DFT results

We ran DFT (PBE) on NiCl₃ (nickel trichloride) (space group No. 43) and found that its maximum local magnetic moment is 1.37 Bohr magnetons, its magnetization is 0.00 T and its energy of the lowest non-ferromagnetic order relative to the ferromagnetic state is -3 meV per magnetic atom.

When tavorite-type Fe(SO4)(OH) (space group C2/c) is calculated with r²SCAN+rVV10, the maximum local magnetic moment is 3.91 Bohr magnetons, the magnetization is 0.00 T and the energy of the lowest non-ferromagnetic order relative to the ferromagnetic state is -105 meV per magnetic atom. In experiments on Fe(SO4)(OH) (Pnma), the ordered moment is 4.55 μB (for Fe, 4.2 K, neutron powder diffraction).

When H6 Mn2 Y1 (space group No. 216) is calculated with r2SCAN meta-GGA, the maximum local magnetic moment is 4.17 Bohr magnetons, the magnetization is 0.00 T and the energy of the lowest non-ferromagnetic order relative to the ferromagnetic state is -26 meV per magnetic atom.

When Gd1 N4 W2 (space group No. 25) is calculated with r2SCAN meta-GGA, the maximum local magnetic moment is 6.86 Bohr magnetons, the magnetization is 0.93 T, the Fermi-level spin polarization magnitude is 14 % and the energy of the lowest non-ferromagnetic order relative to the ferromagnetic state is 1 meV per magnetic atom.

When SrCuF5 (space group C2/c) is calculated with HSE06 hybrid DFT, the maximum local magnetic moment is 1.30 Bohr magnetons, the magnetization is 0.00 T and the energy of the lowest non-ferromagnetic order relative to the ferromagnetic state is -67 meV per magnetic atom.

When Gd3 Ru2 Si3 (space group No. 63) is calculated with r2SCAN meta-GGA, the maximum local magnetic moment is 7.12 Bohr magnetons, the magnetization is 0.00 T, the Fermi-level spin polarization magnitude is 0.0 % and the energy of the lowest non-ferromagnetic order relative to the ferromagnetic state is -7 meV per magnetic atom.

We ran r²SCAN+U on Mn₂GeO₄ (manganese orthogermanate) (space group No. 121) and found that its maximum local magnetic moment is 4.09 Bohr magnetons, its magnetization is 0.00 T and its energy of the lowest non-ferromagnetic order relative to the ferromagnetic state is -47.8 meV per magnetic atom.

When O6 Tc2 Ti1 (space group No. 12) is calculated with r2SCAN meta-GGA, the maximum local magnetic moment is 1.04 Bohr magnetons and the energy of the lowest non-ferromagnetic order relative to the ferromagnetic state is -138 meV per magnetic atom.

We ran r²SCAN+U on MnSnO4 (space group P-421m) and found that its maximum local magnetic moment is 2.61 Bohr magnetons, its magnetization is 0.00 T and its energy of the lowest non-ferromagnetic order relative to the ferromagnetic state is -16 meV per magnetic atom.

When VOF (space group P21/c) is calculated with r2SCAN meta-GGA, the maximum local magnetic moment is 1.53 Bohr magnetons, the magnetization is 0.00 T and the energy of the lowest non-ferromagnetic order relative to the ferromagnetic state is -17 meV per magnetic atom.

When H1 K3 O4 V1 (space group No. 11) is calculated with r²SCAN+U+rVV10 (remark: the magnetic order is undecided), the maximum local magnetic moment is 0.75 Bohr magnetons, the magnetization is 0.09 T and the energy of the lowest non-ferromagnetic order relative to the ferromagnetic state is 0.0 meV per magnetic atom.

When double perovskite Sr₂CoIrO₆ (space group No. 12) is calculated with r2SCAN meta-GGA, the maximum local magnetic moment is 2.80 Bohr magnetons, the magnetization is 0.58 T, the Fermi-level spin polarization magnitude is 100 % and the energy of the lowest non-ferromagnetic order relative to the ferromagnetic state is 48 meV per magnetic atom.

When romanechite-type Na₂Mn₅O₁₀ is calculated with r²SCAN+U, the maximum local magnetic moment is 3.34 Bohr magnetons, the magnetization is 1.04 T and the energy of the lowest non-ferromagnetic order relative to the ferromagnetic state is 5 meV per magnetic atom.

We ran r²SCAN+U on low-temperature trivanadium pentoxide and found that its maximum local magnetic moment is 1.53 Bohr magnetons, its magnetization is 0.71 T and its energy of the lowest non-ferromagnetic order relative to the ferromagnetic state is 9 meV per magnetic atom. In the lab, it shows an ordered moment of 0.67 μB (for V, 1.5 K, neutron powder diffraction).

When perovskite CdVO₃ (space group No. 62) is calculated with r2SCAN meta-GGA, the maximum local magnetic moment is 0.84 Bohr magnetons, the magnetization is 0.22 T, the Fermi-level spin polarization magnitude is 100 % and the energy of the lowest non-ferromagnetic order relative to the ferromagnetic state is 4 meV per magnetic atom.

When Cs2 F5 H1 V2 (space group No. 63) is calculated with r²SCAN+U, the maximum local magnetic moment is 2.04 Bohr magnetons, the magnetization is 0.00 T and the energy of the lowest non-ferromagnetic order relative to the ferromagnetic state is -98 meV per magnetic atom.

We ran HSE06 hybrid DFT on Cr3 O6 W1 (space group No. 146) and found that its maximum local magnetic moment is 2.52 Bohr magnetons and its magnetization is 0.00 T.

When distorted rutile chromium difluoride is calculated with DFT (PBE), the maximum local magnetic moment is 3.00 Bohr magnetons, the magnetization is 0.00 T and the energy of the lowest non-ferromagnetic order relative to the ferromagnetic state is -6 meV per magnetic atom. When CrF2 (P21/c) is measured, the ordered moment is 4 μB (distorted rutile, for Cr).

When Cl6 Na2 Tc1 (space group No. 148) is calculated with r²SCAN+rVV10, the maximum local magnetic moment is 2.08 Bohr magnetons, the magnetization is 0.00 T and the energy of the lowest non-ferromagnetic order relative to the ferromagnetic state is -5.5 meV per magnetic atom.

We ran r²SCAN+rVV10 on Cr2 Cs3 F6 H3 (space group No. 8) and found that its maximum local magnetic moment is 2.20 Bohr magnetons, its magnetization is 0.00 T and its energy of the lowest non-ferromagnetic order relative to the ferromagnetic state is -122 meV per magnetic atom.

We ran r2SCAN meta-GGA on Na6AgCl8 (space group Fm-3m) and found that its maximum local magnetic moment is 0.37 Bohr magnetons, its magnetization is 0.03 T, its Fermi-level spin polarization magnitude is 100 % and its energy of the lowest non-ferromagnetic order relative to the ferromagnetic state is 12.8 meV per magnetic atom.

We ran r2SCAN meta-GGA on Au1 Mn1 Sn2 (space group No. 164) and found that its maximum local magnetic moment is 3.92 Bohr magnetons, its magnetization is 0.00 T, its Fermi-level spin polarization magnitude is 0.0 % and its energy of the lowest non-ferromagnetic order relative to the ferromagnetic state is -27 meV per magnetic atom.

We ran r2SCAN meta-GGA on Co3 H1 (space group No. 194) and found that its maximum local magnetic moment is 2.00 Bohr magnetons, its magnetization is 1.74 T, its Fermi-level spin polarization magnitude is 59 % and its energy of the lowest non-ferromagnetic order relative to the ferromagnetic state is 147 meV per magnetic atom.

We ran r2SCAN meta-GGA on Cu1 Mn1 Na1 S2 (space group No. 11) and found that its maximum local magnetic moment is 3.96 Bohr magnetons, its magnetization is 0.00 T and its energy of the lowest non-ferromagnetic order relative to the ferromagnetic state is -225 meV per magnetic atom.